DFT results

compound & space group & system & theory & remark & result & measured \\
\hline
Sr₂HfTiO₆ & Amm2 & - & DFT (PBE) & - & E_f -3.3 eV per atom & - \\
Cr₂V₃O₉ & Cc & - & PBE+U & - & lattice constant a 7.057 angstrom; b 18.20 angstrom; lattice constant c 6.371 angstrom; β (conventional cell) 119.7 degrees & - \\
Cd₃In₂SnO₈ & Cm & - & mBJ & - & hole effective mass mh* harmonically averaged over directions 4.934 mₑ & - \\
Mn₆IrPd & P6̄m2 & - & SevenNet-l3i5 (machine-learned potential) & - & E_f -0.1 eV per atom & - \\
Eu3Ni7B2 & P-6m2 & - & PBE+U & - & maximum site-projected spin moment 6.790 Bohr magnetons & - \\
MoSe2 & - & sheet & DFT-LDA & - & electron affinity χ 4.0 eV & - \\
GaP & - & - & B3PW91 & - & computed min. direct gap 2.733 eV & smallest direct gap 2.78 eV (zincblende, 300 K, at zone centre) \\
Mg₄GeSiO₈ & P3m1 & +1.6% [0001] uniaxial strain & DFT (PBEsol) & - & conduction-band effective mass 0.41 mₑ & - \\
VTiSi₂ & Pmmm & keeping the ZrTiSi₂ lattice & DFT (PBE) & - & electronic DOS in a window of about ±0.2 eV centered on the Fermi energy 0.910 states/eV per atom & - \\
Ca₂ZrSnO₆ & P4/mmm & - & SevenNet-0 (machine-learned potential) & - & volume per atom 14 A^3/atom & - \\
SnGeSeTe & Pmn21 & - & LDA (VWN) & - & computed band gap 0.2 eV & - \\
fcc In & - & - & DFT (PBE) & - & electronic DOS in a window of about ±0.2 eV centered on the Fermi energy 0.453 states/eV per atom; Fermi-surface average of vF 14.57 10⁵ m/s & - \\
B2 YRh & Pm3̄m & - & MACE-MPA-0 (machine-learned potential) & - & longitudinal wave velocity of the polycrystalline aggregate 4.525 km s⁻¹; isotropic aggregate VS 2.239 km s⁻¹; elastic Debye temperature θD 274.1 K & - \\
TaMoSe₄ & Cm & under biaxial strain of -1% in the (100) plane & PBE+D3(BJ) & - & distance from Se to its farthest first-shell neighbor 2.569 angstrom; strain perpendicular to the (100) plane 0.456 % & - \\
B₃Al₅N₈ & Pm & - & HSE06 hybrid DFT & - & computed band gap 5.2 eV & - \\
greenockite (CdS) & - & - & DFT-LDA & doubtful & low-frequency dielectric constant 10 & static permittivity 9.53 (single crystal, SAW substrate) \\
W₂MoReS₈ & P3m1 & - & DFT (PBEsol) & - & electronic DOS in a window of about ±0.4 eV centered on the Fermi energy 0.249 states/eV per atom & - \\
WMoTe₄ & P6̄m2 & - & rev-vdW-DF2 & - & lowest zone-center optical phonon frequency (negative if imaginary) 23.72 cm-1 & - \\
Mg2ZrO4 & Fd-3m & - & WC & - & conduction-band effective mass 0.39 mₑ & - \\
Pt2AgNiSi4 & Pm & - & DFT (PBE) & - & average Ag-site bond length (10 nearest neighbors) 2.776 angstrom & - \\
AlInGa₂P₃As & Pm & - & DFT (PBEsol) & - & lattice constant a 6.874 angstrom; b 3.964 angstrom; lattice constant c 6.886 angstrom; theoretical density 4.223 g/cm³; mean nearest-neighbor separation 2.392 angstrom & - \\
K₂NiAlF₇ & Imma & - & r2SCAN meta-GGA & - & magnetization M 0.0 μB/atom & - \\
CsCl-type NiAl & - & under biaxial strain of +0.8% in the (111) plane & DFT (PBEsol) & - & volume per atom 12 A^3/atom & unstrained NiAl (Pm-3m): volume 11.96 Å³/atom (diffraction) \\
TaNbP2 & C2 & - & r2SCAN meta-GGA & - & volume per atom 16 A^3/atom & - \\